With LDA, we obtain for W2NbS5Te (space group P3m1) a volume of 18.5 Å³/atom. With HSE06, we obtain for V10CuAu (space group C2/m) a volume of 13.3 Å³/atom. Calculations on TaMo8 (space group I4/mmm) with MACE-MPA-0 (machine-learned potential) yield a volume of 16.0 Å³/atom. Calculations on YPb2TaO6 (space group I4/m) (at 6 GPa) with PBEsol yield a volume of 13.6 Å³/atom. Calculations on Co2Ni2AlSn (space group Pmc2_1) with PBEsol yield a volume of 12.3 Å³/atom. As measured, C6H10N22O4 (P-1) at ambient pressure has a volume of 10.11 Å³/atom (173 K, diffraction). With r2SCAN+D3(BJ), we obtain for C6H10N22O4 (space group P-1) (1.5 GPa) a volume of 9.0 Å³/atom. Calculations on TaCoSi (space group R-3m) with r²SCAN yield a volume of 15.1 Å³/atom. Calculations on LaSc3As4Se4 (space group Pm) ((010) in-plane biaxial strain of +0.75%) with HSE06 yield a volume of 21.3 Å³/atom. With PBEsol, we obtain for L12 TiAl3 ((001) in-plane biaxial strain of -1.5%) a volume of 15.1 Å³/atom. Experimentally, CuO (C2/c) has a volume of 10.11 Å³/atom (diffraction). Calculations on CuO (space group P42/mmc) with r²SCAN yield a volume of 10.8 Å³/atom. With r²SCAN, we obtain for AgHg2InSe2S2 (space group P1) a volume of 27.0 Å³/atom. Calculations on SrGeSe2 (space group Pmc2_1) with r²SCAN yield a volume of 26.4 Å³/atom. Calculations on PbCdS2 (space group P3m1) (2 GPa) with PET-MAD-S 1.6 (machine-learned potential) yield a volume of 28.6 Å³/atom. Calculations on Mg2Hg2SSe3 (space group R3m) (ε_[1-100] = +0.75%, uniaxial) with PBEsol yield a volume of 26.7 Å³/atom. With PET-OMat-S (machine-learned potential), we obtain for Ce2PdIn8 (space group P4/mmm) a volume of 25.1 Å³/atom. Calculations on Cu6SiGe (space group Pmm2) (ε_[100] = -2%, uniaxial) with PBEsol yield a volume of 11.9 Å³/atom. Calculations on In3N2Sb (space group P31m) with PET-OMAD-S (machine-learned potential) yield a volume of 20.6 Å³/atom. In the lab, C48H20Cl4 (P-1) shows a volume of 10.75 Å³/atom (200 K, diffraction). Calculations on C48H20Cl4 (space group P-1) with rVV10 yield a volume of 10.3 Å³/atom. With HSE06, we obtain for Cs2NiF5 (space group P4/mmm) a volume of 21.5 Å³/atom. Calculations on ScIn3S6 (space group R-3) (-0.5% biaxial strain in the (10-10) plane) with PET-OMat-S (machine-learned potential) yield a volume of 22.4 Å³/atom. In experiments on PdTe2 (P-3m1), the volume is 23.90 Å³/atom (113 K, diffraction). With PBEsol, we obtain for PdTe2 (space group P-3m1) a volume of 24.0 Å³/atom. With optB88-vdW, we obtain for Ru3In2B2 (space group Cmmm) a volume of 13.6 Å³/atom. With r²SCAN, we obtain for Ge4RuP4 (space group P1) (-0.75% uniaxial strain along [100]) a volume of 18.1 Å³/atom. Calculations on Cs2KSnOF5 (space group I4mm) with CHGNet 0.3.0+D3(BJ) (machine-learned potential) yield a volume of 20.1 Å³/atom.